Simulation summary

α-sodium tetraborate | MS2 | unit-cell parameter a: 6.519 Å | lattice constant b: 8.617 Å | lattice parameter c: 10.469 Å | interaxial angle alpha: 93.18 degrees | β angle: 94.60 degrees | unit-cell parameter γ: 90.60 degrees
Ta5Ge3 (space group No. 140) | revPBE+D3 | unit-cell parameter a: 6.579 Å | lattice parameter c: 11.921 Å; vs lab value: a = 6.6, c = 12.01 Å (α, tetragonal)
wurtzite-stannite Cu2CdSiS4 | PBE | unit-cell parameter a: 7.667 Å | lattice constant b: 6.503 Å | lattice parameter c: 6.287 Å; vs lab value: a = 7.609, b = 6.481, c = 6.249 Å (single crystal, 296 K, single-crystal XRD, on the paper's own axes)
Ba2InSbSe5 (space group No. 36) | r2SCAN | unit-cell parameter a: 4.322 Å | lattice constant b: 19.209 Å | lattice parameter c: 13.271 Å; vs lab value: a = 4.305, b = 18.968, c = 13.034 Å (153 K, diffraction, on the paper's own axes)
L21 Pd2ZrSn | HSE06 | unit-cell parameter a: 6.581 Å; vs lab value: a = 6.561 Å (cubic MnCu2Al-type full Heusler, 300 K, powder XRD)
hexagonal close-packed magnesium | optB88-vdW | unit-cell parameter a: 3.173 Å | lattice parameter c: 5.223 Å; vs lab value: a = 3.209, c = 5.213 Å (hcp, 293 K)
GdRh2Si2 (space group I4/mmm) | BEEF-vdW | unit-cell parameter a: 4.085 Å | lattice parameter c: 10.056 Å; vs lab value: a = 4.042, c = 9.986 Å (ThCr2Si2-type tetragonal, powder X-ray diffraction)
Heusler Cu2MnIn | RPBE | unit-cell parameter a: 6.288 Å; vs lab value: a = 6.21 Å (L2_1 Heusler)
γ-cesium lead iodide | r2SCANh | unit-cell parameter a: 9.062 Å | lattice constant b: 12.559 Å | lattice parameter c: 8.556 Å; vs lab value: a = 10.455, b = 4.801, c = 17.773 Å (powder X-ray diffraction, on the paper's own axes)
cubic CsPbCl3 (space group Pm-3m) | r2SCAN0 | unit-cell parameter a: 5.670 Å; vs lab value: a = 5.605 Å (cubic)
lithium borohydride (space group No. 62) | vdW-DF2 | unit-cell parameter a: 6.864 Å | lattice constant b: 4.505 Å | lattice parameter c: 6.782 Å
thallium bismuth sulfide (space group No. 166) | r2SCAN | unit-cell parameter a: 4.124 Å | lattice parameter c: 22.278 Å; vs lab value: a = 4.1, c = 21.9 Å (x-ray diffraction)
YGa2 (space group No. 191) | r2SCAN+rVV10 | unit-cell parameter a: 4.165 Å | lattice parameter c: 4.110 Å; vs lab value: a = 4.197, c = 4.094 Å (polycrystal, powder X-ray diffraction)
niggliite (PtSn) | B3LYP | unit-cell parameter a: 4.201 Å | lattice parameter c: 5.569 Å; vs lab value: a = 4.1, c = 5.43 Å (NiAs type, composition may deviate from nominal)
GdCd4O(BO3)3 (space group No. 8) | PBE0 | unit-cell parameter a: 7.940 Å | lattice constant b: 15.750 Å | lattice parameter c: 3.533 Å | β angle: 100.27 degrees
MgTa2O6 (space group P42/mnm) | B3LYP | unit-cell parameter a: 4.758 Å | lattice parameter c: 9.246 Å; vs lab value: a = 4.719, c = 9.2 Å (tri-rutile, powder, diffraction)
In4(P2S6)3 (space group No. 14) | r2SCANh | unit-cell parameter a: 7.095 Å | lattice constant b: 10.585 Å | lattice parameter c: 18.349 Å | β angle: 106.76 degrees
Pb4V2O4(Se2O5)(SeO3)4 (space group No. 43) | B3LYP | unit-cell parameter a: 12.359 Å | lattice constant b: 26.483 Å | lattice parameter c: 13.729 Å; vs lab value: a = 12.215, b = 25.029, c = 13.015 Å (296 K, diffraction, on the paper's own axes)
CdSb (space group Pbca) | HSEsol | unit-cell parameter a: 6.415 Å | lattice constant b: 8.233 Å | lattice parameter c: 8.551 Å; vs lab value: a = 6.47 Å (300 K, on the paper's own axes)
LiMnPO4 (space group Pnma) | r2SCAN0 | unit-cell parameter a: 10.379 Å | lattice constant b: 6.066 Å | lattice parameter c: 4.699 Å; vs lab value: a = 10.46, b = 6.1, c = 4.744 Å (diffraction, on the paper's own axes)
monoclinic CuMnO2 | revPBE | unit-cell parameter a: 5.842 Å | lattice constant b: 2.903 Å | lattice parameter c: 5.947 Å | β angle: 103.60 degrees; vs lab value: a = 5.592, b = 2.883, c = 5.892 Å (on the paper's own axes)
bcc barium | vdW-DF2 | unit-cell parameter a: 5.046 Å; vs lab value: a = 5.05 Å (bcc)
Fe3Al2Si3O12 garnet | vdW-DF2 | unit-cell parameter a: 11.796 Å; vs lab value: a = 11.526 Å (almandine)
MnP-type platinum monogermanide (space group No. 62) | r2SCAN+D4 | unit-cell parameter a: 5.751 Å | lattice constant b: 3.702 Å | lattice parameter c: 6.108 Å; vs lab value: a = 5.719, b = 3.697, c = 6.084 Å (diffraction, on the paper's own axes)